Computed values

Within r2SCAN meta-GGA, the (100) surface of PtNiAl2 (I4/mmm) (10.4 Å film) is found to have a mean nearest-neighbour (NN) spacing of 2.489 angstrom, a distance between the top and bottom atomic planes of the slab of 8.473 angstrom and a shortest interatomic contact of 2.399 angstrom.
Fe3Co (Cmmm) was studied in DFT-LDA, where its magnetization M equals 2.24 μ_B/atom. In experiments on Fe0.75Co0.25 (alloy, Im-3m), the saturation moment per atom is 2.45 μB (magnetization).
monoclinic Bi$_{2}$Sb$_{2}$Se$_{3}$Te$_{3}$ (Cm, monoclinic) was studied in DFT-LDA (remark: doubtful: the gap is so narrow that the bands may be crossed or inverted), where its calculated electronic band gap equals 0.11 eV.
Within GGA-PBEsol, a 2D form of Pt$_{3}$TeS$_{2}$Se$_{3}$ is found to have a calculated electronic band gap of 1.39 eV.
Pb4SSeTe2 (R3m) was studied in LAK, where its calculated widest DOS gap near the Fermi level E$_{F}$ equals 0.906 eV and its calculated electronic gap between occupied and empty levels equals 0.906 eV.
tetragonal ordered In$_{0.6}$Ga$_{0.4}$P (I$\bar{4}$m2, tetragonal) was studied in GGA-PBE, where its volume equals 24.1 A^3/atom.
Within PET-OMAD-S (machine-learned potential), PbSiS3 (R3c) is found to have a volume of 26.7 A^3/atom.
Within GGA-PBE, the (11-20) surface of KScSTe (R3m) (6.1 Å film) is found to have a surface energy σ of 0.43 J/m2.
Within r2SCAN meta-GGA, hexagonal TaMoC$_{2}$ (P$\bar{6}$m2, hexagonal) is found to have a D(E) averaged from about 0.4 eV below to about 0.4 eV above E$_{F}$ of 0.497 states/eV per atom.
orthorhombic SnBi$_{2}$Se$_{2}$S (Imm2, orthorhombic) was studied in GGA-PBE, where its density equals 7.325 g/cm3, its mean nearest-neighbour (NN) spacing equals 2.989 angstrom, its a-axis length equals 4.618 angstrom, its unit cell dimension b equals 6.074 angstrom, its cell parameter along the c axis equals 11.74 angstrom and its mean nearest-neighbour (NN) distance of selenium for a coordination number of 6 equals 3.056 angstrom.
Within GGA-PBEsol, the (100) surface of stishovite (SiO2) (P42/mnm) (10.5 Å film) is found to have an electron affinity χ of 3.90 eV. In experiments on SiO2 (amorphous), the electron affinity is 0.9 eV (300 K, approximate).
The (110) surface of fcc Co (thickness t = 7.5 Å) was studied in r2SCAN meta-GGA, where its magnetization M equals 1.85 μ_B/atom.
Within GGA-PBEsol, B20 PtAl is found to have an a-axis length of 4.868 angstrom, a density of 12.79 g/cm3, a mean nearest-neighbour (NN) spacing of 2.596 angstrom and a shortest interatomic contact of 2.596 angstrom. Experimentally, it has a = 4.863 Å (FeSi type, powder XRD with LaB6 standard) and a density of 12.8 g/cm³ (X-ray).
Within GGA-PBEsol, hexagonal Ca$_{3}$S$_{2}$Se (P$\bar{6}$m2, hexagonal) is found to have a calculated smallest direct gap of 2.453 eV.
Within GGA-PBEsol, monoclinic ZrTa$_{2}$Mo$_{3}$C$_{6}$ (P2/m, monoclinic) is found to have a volume of 10.8 A^3/atom.
tetragonal HfSnO$_{4}$ (I4$_{1}$/a, tetragonal) was studied in MACE-MPA-0+D3(BJ) (machine-learned potential), where its highest Γ-point phonon frequency of the simulation cell equals 713.9 cm⁻¹.
monoclinic Al$_{2}$InGa$_{3}$P$_{6}$ (Cm, monoclinic) was studied in GGA-PBEsol (remark: doubtful), where its m$_{e}$* equals 0.23 m₀.
Within GGA-PBEsol, Ru2CoPt4Ge2Si2 (P3m1) is found to have a D(E) averaged from about 0.4 eV below to about 0.4 eV above E$_{F}$ of 0.610 states/eV per atom.
Within HSE06@PBE, monoclinic LuTaO$_{4}$ (P2/c, monoclinic) is found to have a calculated electronic band gap of 6.36 eV.
Within GGA-PBEsol, monoclinic TiNbSi$_{4}$ (C2, monoclinic) is found to have a D(E) averaged from about 0.4 eV below to about 0.4 eV above E$_{F}$ of 0.399 states/eV per atom.
Within GGA-PBE, a 2D form of HfPt$_{3}$S$_{3}$Te$_{3}$Se$_{2}$ (remark: doubtful: it includes the strain energy of another functional's geometry) is found to have an enthalpy of mixing from the two-dimensional end members HfPt$_{3}$S$_{3}$Se$_{5}$ and HfPt$_{3}$S$_{3}$Te$_{5}$ of the same structure type of -4.507 meV atom⁻¹.
Ti substituting for Zr in ZrMo2 (I41/amd) (under -0.8% of biaxial strain in the (001) plane, 1 in 8) was studied in GGA-PBEsol, where its substitution energy E$_{sub}$ equals 0.46 eV.
Within MACE-MPA-0 (machine-learned potential), trigonal Na$_{2}$TeO$_{3}$ (P$\bar{3}$, trigonal) is found to have a volume of 15.7 A^3/atom. Experimentally, Na2TeO3 (P21/c) has a volume of 14.67 Å³/atom (diffraction).
The (10$\bar{1}$0) surface of wurtzite InN (thickness t = 9.3 Å) was studied in r2SCAN meta-GGA, where its E$_{vac}$ − E$_{VBM}$ equals 5.21 eV.